Computed values

Ag3PSe4 in Pmn21, No. 31, +0.8% biaxial strain in the (100) plane; r²SCAN; lattice constant a 7.893 Å; lattice constant b 7.396 Å; lattice constant c 6.726 Å; density 5.671 g/cm³; mean distance to the nearest neighbour 2.377 Å; shortest distance from Ag to its first shell of neighbours 2.613 Å
mu-Nb7Ni6; r²SCAN; lattice constant a 4.901 Å; lattice constant c 26.79 Å; density 8.961 g/cm³; mean distance to the nearest neighbour 2.555 Å; shortest distance from Ni to its first shell of neighbours 2.406 Å; longest distance from Ni to its first shell of neighbours 3.002 Å
Cs2PdF3Br in Amm2, No. 38, -2.25% biaxial strain in the (001) plane; HSE; lattice constant a 4.075 Å; lattice constant b 10.46 Å; lattice constant c 8.810 Å; density 4.501 g/cm³; mean distance to the nearest neighbour 2.343 Å; shortest distance from Pd to its first shell of neighbours 1.968 Å
F in Cmce, No. 64, at 2 GPa; HSE06+D3; lattice constant a 4.863 Å; lattice constant b 3.313 Å; lattice constant c 6.484 Å; density 2.416 g/cm³; mean distance to the nearest neighbour 1.388 Å; shortest distance from F to its first shell of neighbours 1.388 Å; vs measured: F2 (solid) at ambient pressure: density = 1.9 g/cm³
Nb2Fe3Co in P63/mmc, No. 194; GGA-PBEsol; lattice constant a 4.683 Å; lattice constant c 7.811 Å; density 9.230 g/cm³; mean distance to the nearest neighbour 2.467 Å
CH8N4O4Te in P-1, No. 2, +1% biaxial strain in the (100) plane; r²SCAN+D3(BJ); lattice constant a 6.772 Å; lattice constant b 7.071 Å; lattice constant c 7.874 Å; density 2.664 g/cm³; mean distance to the nearest neighbour 1.238 Å; shortest distance from N to its first shell of neighbours 1.011 Å
Ti3C2Si MAX phase, at 3 GPa; r²SCAN; lattice constant a 3.052 Å; lattice constant c 17.60 Å; density 4.579 g/cm³; mean distance to the nearest neighbour 2.196 Å; shortest distance from Si to its first shell of neighbours 2.679 Å; longest distance from Si to its first shell of neighbours 2.679 Å; vs measured: Ti3C2Si (P63/mmc) at ambient pressure: a = 3.067 Å, density = 4.51 g/cm³
Ba2PbMnO6 in P-3m1, No. 164, spins parallel; GGA-PBEsol; lattice constant a 5.785 Å; lattice constant c 5.462 Å; density 6.638 g/cm³; mean distance to the nearest neighbour 2.100 Å
Y4GeBiSe2 in Imma, -1% biaxial strain in the (001) plane; r²SCAN; lattice constant a 8.325 Å; lattice constant b 8.357 Å; lattice constant c 11.96 Å; density 6.346 g/cm³; mean distance to the nearest neighbour 2.918 Å; shortest distance from Y to its first shell of neighbours 2.885 Å
LuCuO3 in Pbcm, No. 57; r²SCAN; lattice constant a 3.673 Å; lattice constant b 12.10 Å; lattice constant c 5.243 Å; density 8.170 g/cm³; mean distance to the nearest neighbour 1.907 Å; shortest distance from Lu to its first shell of neighbours 2.252 Å
MoPt3 in I4/mmm, No. 139; r²SCAN; lattice constant a 3.884 Å; lattice constant c 8.065 Å; density 18.60 g/cm³; mean distance to the nearest neighbour 2.746 Å
BaCF in C2/m, No. 12; HSE; lattice constant a 7.709 Å; lattice constant b 4.386 Å; lattice constant c 7.661 Å; density 4.330 g/cm³; mean distance to the nearest neighbour 2.189 Å; β of the conventional cell 94.59 °
Ba3BiAs4 in Immm; r²SCAN; lattice constant a 4.873 Å; lattice constant b 6.487 Å; lattice constant c 17.16 Å; density 5.639 g/cm³; mean distance to the nearest neighbour 2.868 Å; shortest distance from As to its first shell of neighbours 2.448 Å
CoPdNi4 in C2/m, No. 12; GGA-PBEsol; lattice constant a 10.79 Å; lattice constant b 2.532 Å; lattice constant c 5.054 Å; density 9.899 g/cm³; mean distance to the nearest neighbour 2.454 Å; β of the conventional cell 103.5 °
C5H7N11O6 in P-1, at 3 GPa; rVV10; lattice constant a 6.340 Å; lattice constant b 7.007 Å; lattice constant c 11.74 Å; density 2.072 g/cm³; mean distance to the nearest neighbour 1.185 Å; shortest distance from H to its first shell of neighbours 1.022 Å; vs measured: C5H7N11O6 (P-1): a = 6.843, b = 7.191, c = 12.012 Å (single crystal, 150 K, single-crystal X-ray diffraction, on the paper's own axes)
Ag2CdSnSe4 in Fmm2, No. 42; r²SCAN; lattice constant a 8.502 Å; lattice constant b 8.502 Å; lattice constant c 12.41 Å; density 5.648 g/cm³; mean distance to the nearest neighbour 2.598 Å; vs measured: Ag2CdSnSe4 (orthorhombic, Cmc21): density = 5.821 g/cm³ (calculated from X-ray cell)
CH3N3O2Se in P-1, No. 2, at 2 GPa; r²SCAN+D3(BJ); lattice constant a 5.560 Å; lattice constant b 5.855 Å; lattice constant c 7.303 Å; density 2.638 g/cm³; mean distance to the nearest neighbour 1.265 Å; shortest distance from O to its first shell of neighbours 1.609 Å
ordered BeSn0.5Ge0.5P0.5As1.5 in P1, No. 1, at 0.5 GPa; HSE; lattice constant a 5.428 Å; lattice constant b 5.431 Å; lattice constant c 6.667 Å; density 4.801 g/cm³; mean distance to the nearest neighbour 2.265 Å; shortest distance from Ge to its first shell of neighbours 2.356 Å
Ti2HfMoC4 in C2/m, No. 12, -0.75% biaxial strain in the (001) plane; r²SCAN; lattice constant a 10.25 Å; lattice constant b 3.097 Å; lattice constant c 5.421 Å; density 8.197 g/cm³; mean distance to the nearest neighbour 2.171 Å; shortest distance from Mo to its first shell of neighbours 2.193 Å
Mn2Co3Al in Cmmm, No. 65, +1% uniaxial strain along [001]; GGA-PBEsol; lattice constant a 3.938 Å; lattice constant b 11.82 Å; lattice constant c 2.870 Å; density 7.794 g/cm³; mean distance to the nearest neighbour 2.424 Å; shortest distance from Al to its first shell of neighbours 2.436 Å
Rb2SrSn2S4 in C2/m, No. 12; HSE; lattice constant a 17.84 Å; lattice constant b 4.131 Å; lattice constant c 8.493 Å; density 3.718 g/cm³; mean distance to the nearest neighbour 2.757 Å; β of the conventional cell 117.0 °
TaNb2Si2 in P4/mbm, No. 127, +0.8% biaxial strain in the (110) plane; r²SCAN; lattice constant a 6.716 Å; lattice constant c 3.531 Å; density 8.819 g/cm³; mean distance to the nearest neighbour 2.536 Å; shortest distance from Si to its first shell of neighbours 2.413 Å; longest distance from Si to its first shell of neighbours 2.698 Å
PdNi2InSb in P3m1, No. 156; r²SCAN; lattice constant a 4.200 Å; lattice constant c 5.351 Å; density 9.350 g/cm³; mean distance to the nearest neighbour 2.559 Å; shortest distance from In to its first shell of neighbours 2.644 Å; longest distance from In to its first shell of neighbours 2.796 Å
La3LuCo4Sn2 in Amm2, at 4.5 GPa; GGA-PBEsol; lattice constant a 3.898 Å; lattice constant b 9.830 Å; lattice constant c 10.04 Å; density 9.190 g/cm³; mean distance to the nearest neighbour 2.578 Å; shortest distance from Sn to its first shell of neighbours 2.716 Å
Mg2Al2Se5 in P-3m1, No. 164, at 3 GPa; HSE06+D3; lattice constant a 3.800 Å; lattice constant c 15.57 Å; density 4.243 g/cm³; mean distance to the nearest neighbour 2.424 Å; shortest distance from Se to its first shell of neighbours 2.263 Å; longest distance from Se to its first shell of neighbours 2.691 Å; vs measured: Mg2Al2Se5 (P-3m1) at ambient pressure: a = 3.88 Å
SnZn4Se5 in I4/mmm, No. 139, at 10 GPa; r²SCAN; lattice constant a 3.748 Å; lattice constant c 26.14 Å; density 7.009 g/cm³; mean distance to the nearest neighbour 2.548 Å; shortest distance from Sn to its first shell of neighbours 2.651 Å; longest distance from Sn to its first shell of neighbours 2.735 Å
YIrAgAl5 in C2/m, No. 12, -1% uniaxial strain along [010]; r²SCAN; lattice constant a 8.504 Å; lattice constant b 9.588 Å; lattice constant c 8.060 Å; density 6.013 g/cm³; mean distance to the nearest neighbour 2.563 Å; shortest distance from Ag to its first shell of neighbours 2.518 Å
ZrTiO4 in R-3m; r²SCAN; lattice constant a 3.529 Å; lattice constant c 16.90 Å; density 5.551 g/cm³; mean distance to the nearest neighbour 2.098 Å; vs measured: ZrTiO4 (orthorhombic, Pbcn): density = 5.15 g/cm³ (theoretical density from unit cell)
C13H16Ru in P-1, No. 2, at 8 GPa; r²SCAN+D3(BJ); lattice constant a 7.050 Å; lattice constant b 7.554 Å; lattice constant c 7.875 Å; density 2.325 g/cm³; mean distance to the nearest neighbour 1.124 Å; shortest distance from Ru to its first shell of neighbours 2.090 Å; vs measured: C13H16Ru (P-1): a = 7.669, b = 8.274, c = 8.549 Å (single crystal, 100 K, single-crystal X-ray diffraction, on the paper's own axes)
NpCl3 in P63/m, No. 176, +0.5% uniaxial strain along [0001]; GGA-PBEsol; lattice constant a 7.268 Å; lattice constant c 4.215 Å; density 5.915 g/cm³; mean distance to the nearest neighbour 2.854 Å; shortest distance from Cl to its first shell of neighbours 2.854 Å; longest distance from Cl to its first shell of neighbours 2.863 Å; vs measured: unstrained NpCl3 (P63/m): density = 5.58 g/cm³ (given as specific gravity); unstrained NpCl3 (hexagonal, P63/m): a = 7.405, c = 4.27 Å
Co3Ge in Cmcm, spins ferromagnetic; GGA-PBEsol; lattice constant a 6.333 Å; lattice constant b 7.455 Å; lattice constant c 3.704 Å; density 9.474 g/cm³; mean distance to the nearest neighbour 2.367 Å
CCl3F3Si in C2/m, No. 12, at 3 GPa; HSE06+D3; lattice constant a 11.21 Å; lattice constant b 8.753 Å; lattice constant c 5.782 Å; density 2.385 g/cm³; mean distance to the nearest neighbour 1.660 Å; shortest distance from F to its first shell of neighbours 1.344 Å; vs measured: CCl3F3Si (C2/m): a = 11.644, b = 9.383, c = 6.227 Å (single crystal, single-crystal X-ray diffraction, on the paper's own axes)